Calculated properties

| compound | space group | case | experimental value | theory | remark | result |
|---|---|---|---|---|---|---|
| Ta4W5(10-10) surface | P-3m1, no. 164 | 11.7 Å thick | - | r2SCAN | - | surface energy 3.52 J/m² |
| KNaPdS2 | Cmc21 | (010) surface, 22.0 Å film | - | HSE06 | - | calculated smallest direct gap 1.757 eV |
| CdAlAsSe | R3m | (11-20) surface, 6.2 Å film | - | HSE06 | - | surface energy 0.54 J/m² |
| MgZnHg4Se6 | Cm | - | - | HSE06 | - | hole mass (harmonic mean over directions) 0.176 m_e; energy of mixing from MgHg2Se3 and ZnHg2Se3 in the Imm2 structure 0.487 meV/atom |
| Cu3Al2InSe6 | C2, no. 5 | - | - | HSE06+D3(BJ) | - | hole mass (harmonic mean over directions) 0.381 m_e; energy of mixing from CuAlSe2 and CuInSe2 in the P-4m2 structure -8.399 meV/atom |
| Ca5Au4Ge | P4/mmm | (110) surface, 7.5 Å film | - | optB88-vdW | - | work function 3.28 eV |
| Ti3Zn2Ga(100) surface | Cmmm, no. 65 | 5.9 Å thick | - | HSE12s+SOC | doubtful: it includes the strain energy of another functional's geometry | surface energy 1.91 J/m² |
| Ge15C | P1, no. 1 | - | - | SG4 | - | density of states within about 0.4 eV of the Fermi level 0.082 states/eV per atom |
| Cr16Si2Al9 | Fmm2 | far pair | - | revTPSS | - | density of states within about 0.4 eV of the Fermi level 0.779 states/eV per atom |
| UCoGe(010) surface | Pnma, no. 62 | 4.3 Å thick | - | PBEsol | - | mean distance to the nearest neighbour 2.349 Å; distance between the film's outermost nuclei 3.066 Å; shortest distance between two atoms 2.296 Å |
| Cu2Te | C2/m, no. 12 | Te_{i}^0 defect, calculated in a cell of 24 atoms | - | r2SCAN+D3(BJ)-ATM | - | density of states within about 0.4 eV of the Fermi level 0.277 states/eV per atom |
| ScInAl(11-20) surface | P-6m2, no. 187 | 11.6 Å thick | - | N12-SX | - | density of states within about 0.2 eV of the Fermi level 0.361 states/eV per atom |
| ordered Sc0.5In0.25Al0.25N | Pmm2, no. 25 | C_{N} defect (site 1 of 8), doped with 12.5% carbon | - | TASK | - | calculated widest gap near the Fermi level 0.913 eV; calculated gap between filled and empty levels 0.000 eV |
| Sr3In4Ge2(010) surface | C2/m, no. 12 | 9.2 Å thick | - | BEEF-vdW | doubtful: it includes the strain energy of another functional's geometry | surface energy 0.59 J/m² |
| bcc Ta(311) surface | - | 3.5 Å thick | bulk Ta (Im-3m): band gap = 0 eV (a metal, no gap) | HSE12s | - | calculated band gap 0.00 eV |
| Cr3Si-type Nb3Si | - | - | - | LDA | - | density of states within about 0.4 eV of the Fermi level 1.101 states/eV per atom |
| ScRhCu2(100) surface | I4/mmm, no. 139 | 5.5 Å thick | - | PBEsol | - | surface energy 2.14 J/m² |
| YLu5Ru4Ni2 | I4/mmm | - | - | HISS | - | calculated band gap 0.00 eV |
| Zr2PdAu | P4/mmm, no. 123 | v_{Au}^0 defect, calculated in a cell of 32 atoms | - | HSE06 | - | density of states within about 0.4 eV of the Fermi level 0.856 states/eV per atom |
| LaBiTe(100) surface | Pnma, no. 62 | 8.0 Å thick | - | PBEsol | - | calculated band gap 0.00 eV |
| MgAl2Te4 | C2 | - | - | B3PW91 | - | calculated band gap 3.43 eV |
| VRh3(0001) surface | P63/mmc, no. 194 | 10.7 Å thick | - | HSE12 | doubtful: it includes the strain energy of another functional's geometry | surface energy 2.64 J/m² |
| Fr2MgH4 | I4/mmm | - | - | r2SCAN | - | lattice constant a 4.350 Å; lattice constant c 15.23 Å |
| LiCu2TaS4 | P-42m, no. 111 | - | - | HSE06 | - | volume 23.5 Å³ per atom |
| Be3CuSe2Te2 | C2, no. 5 | - | - | PET-MAD-S 1.6 (machine-learned potential) | - | volume 20.5 Å³ per atom |
| Sc2Pd2Ge3 | P21/m, no. 11 | H_{i}^0 defect, calculated in a cell of 28 atoms | - | HSE06 | - | density of states within about 0.4 eV of the Fermi level 0.344 states/eV per atom |
| WRuNi2(100) surface | I-4m2, no. 119 | 5.5 Å thick | - | GAM | - | density of states within about 0.2 eV of the Fermi level 1.253 states/eV per atom |
| Y2HfO5(001) surface | Cmcm, no. 63 | 16.1 Å thick | - | HSE06 | - | calculated smallest direct gap 4.341 eV |
| Cs2Tl3Cl5(100) surface | C2/m, no. 12 | 6.7 Å thick | - | PBEsol | - | ionization energy 5.18 eV |
| TaPt2(001) surface | I4/mmm, no. 139 | 8.4 Å thick | - | HSEsol | - | work function 5.58 eV |
| Fe13Si3 | Pm-3m, no. 221 | Os_{Fe} defect (site 3 of 4), sublattice concentration 1/26 | - | r2SCAN | - | density of states within about 0.4 eV of the Fermi level 0.701 states/eV per atom; spin polarisation near the Fermi level -43.25 %; net spin moment of the cell 61.86 μB; largest spin moment on one atom 2.848 μB |
| ordered Cd0.6Zn0.4S0.4Te0.6(100) surface | Imm2, no. 44 | 4.3 Å thick | - | HSE06 | - | calculated smallest direct gap 2.161 eV |